When orthorhombic Sr2P2O5 (Immm, No. 71) is calculated with MACE-MPA-0 (machine-learned potential) (remark: doubtful: it relaxed to a cell whose proportions differ from the given one's by over 8%; without LO-TO splitting), the highest-frequency Γ mode without LO–TO splitting is 895 1/cm.

When orthorhombic CaPb2Te3 (Immm, No. 71) is calculated with HSE06 (remark: doubtful: it includes the strain energy of another functional's geometry), the ΔHf is -0.92 eV/atom.

When B20 chromium monogermanide (P2_13, No. 198) (-1.5% uniaxial deformation along [111]) is calculated with HSE06, the density of states N(E) averaged over approximately EF ± 0.2 eV is 0.281 states/eV per atom, the spin polarisation near the Fermi level is -100 %, the largest on-site spin moment is 2.214 Bohr magnetons, the strain energy per atom is 92.53 meV atom⁻¹ and the axial stress under uniaxial loading (tensile positive) is -2.800 GPa.

When MoWGe4 (Cmmm) is calculated with r2SCAN, the lattice parameter a is 4.698 Å, the lattice constant b is 8.185 Å, the cell parameter along the c axis is 4.699 Å, the calculated density is 10.48 g/cm3, the average nearest-neighbor distance is 2.667 Å and the minimum distance from W to its nearest neighbors is 2.697 Å.

When Nb5Ga2C3 (R-3m) is calculated with PBEsol, the atomic volume is 13.5 Å³ per atom.

When NbO (P4/nmm) is calculated with PET-OMat-S (machine-learned potential), the atomic volume is 11.8 Å³ per atom. Measurements on NbO (Pm-3m) find a volume of 12.44 Å³/atom (diffraction).

When cubic ordered V3As0.75P0.25 (Fm-3, No. 202) is calculated with PET-MAD-S 1.6 (machine-learned potential), the atomic volume is 12.8 Å³ per atom.

When tetragonal ordered Mg0.5Hg0.5PbAs2 (I-4, No. 82) is calculated with MACE-MPA-0 (machine-learned potential), the lowest q = 0 optical phonon frequency ν_opt (minus sign if imaginary) is 24.34 1/cm.

We ran PBEsol+DMFT on C4H12Br4CuN2 (C2/c) (at 3 GPa) and found that its largest paramagnetic-state d-shell local moment at long times is 0.089 Bohr magnetons, its largest instantaneous d-shell magnetic moment is 0.352 Bohr magnetons and its effective mass enhancement is 1.036.

When orthorhombic PtAu2Fe4 (Cmmm, No. 65) is calculated with PBEsol, the net spin moment is 1.62 μ_B/atom.

When AlN (F-43m) (at 3 GPa) is calculated with LDA, the atomic volume is 10.0 Å³ per atom. In experiments on AlN (P63mc) at ambient pressure, the volume is 10.43 Å³/atom (diffraction).

We ran PET-MAD-S 1.6 (machine-learned potential) on rhombohedral Mg2HfBiO6 (R3, No. 146) ((0001) in-plane biaxial strain of -2.4%) and found that its strain energy per atom is 13.91 meV atom⁻¹ and its average in-plane normal stress (+ tensile, − compressive) is -7.859 GPa.